Computed values

Formula	Space group	Case	experimental value	Theory	Remark	Result
cubic Rh<sub>2</sub>ZrSc	Fm-3m	-	-	r²SCAN	-	wavenumber of the lowest-lying optical phonon at the Brillouin zone centre (negative if imaginary) 119.6 cm⁻¹
hexagonal iron telluride (FeTe)	P6<sub>3</sub>/mmc	-	-	PBEsol+DMFT	-	maximum dynamically screened moment of a d shell in the paramagnetic state 2.115 Bohr magnetons; max. d-shell μ<sub>inst</sub> 2.499 Bohr magnetons
monoclinic AgNCO	P2<sub>1</sub>/m	-	volume = 14.89 Å³/atom (diffraction)	HSE06+D3	-	volume 16.0 Å³/atom
rhombohedral In<sub>2</sub>Y<sub>2</sub>S	R-3m	(0001) biaxial strain, ε = +2%	-	r²SCAN	-	volume 27.3 Å³/atom
trigonal GaInBP<sub>3</sub>	P3m1	-3% [0001] uniaxial strain	-	r²SCAN+D3(BJ)	-	energy relative to the unstrained structure 11.32 meV per atom; tension-positive uniaxial stress -6.261 GPa
monoclinic In<sub>2</sub>CaSr<sub>2</sub>As<sub>4</sub>	C2/m	-	-	HSE	-	volume 29.6 Å³/atom
tetragonal ZnCdSi<sub>2</sub>Sb<sub>4</sub>	I-4	-	-	SCAN+rVV10	doubtful	electron effective mass m* 0.04 m₀
CsRbH2S2	Pm	-	-	HISS	-	wavenumber of the lowest-lying optical phonon at the Brillouin zone centre (negative if imaginary) 30.61 cm⁻¹
tetragonal ZnZrSc<sub>2</sub>	P4/mmm	-	-	GGA-PBEsol	-	wavenumber of the lowest-lying optical phonon at the Brillouin zone centre (negative if imaginary) 124.1 cm⁻¹
ZrCuIn	P63/mmc	-	-	r²SCAN+rVV10	-	calculated band gap 0.00 eV
HfTaWMo	Pmmm	-	-	rSCAN	-	volume 17.3 Å³/atom
rhombohedral GaIr<sub>3</sub>YGd	R3m	at 4 gigapascals	-	r²SCAN	-	net spin moment 1.19 μ_B/atom
Ta4AlW5	P4/mmm	+0.5% biaxial strain in the (001) plane	-	EAM (force field)	-	volume 16.9 Å³/atom
tetragonal Zr<sub>2</sub>N<sub>2</sub>O	I4/mmm	-	-	PET-MAD-S 1.6 (machine-learned potential)	-	volume 17.8 Å³/atom
tetragonal LiH<sub>2</sub>N	P-42<sub>1</sub>m	-	LiH2N (I-4): highest zone-centre phonon = 3310 cm⁻¹ (powder, FT-IR transmission)	rVV10	without LO-TO splitting	highest-frequency Γ mode without LO–TO splitting 3306 cm⁻¹
hexagonal LiMg<sub>5</sub>	P-62m	-	-	HSE	-	electronic DOS in a window of about ±0.2 eV centered on the Fermi energy 0.309 states/eV per atom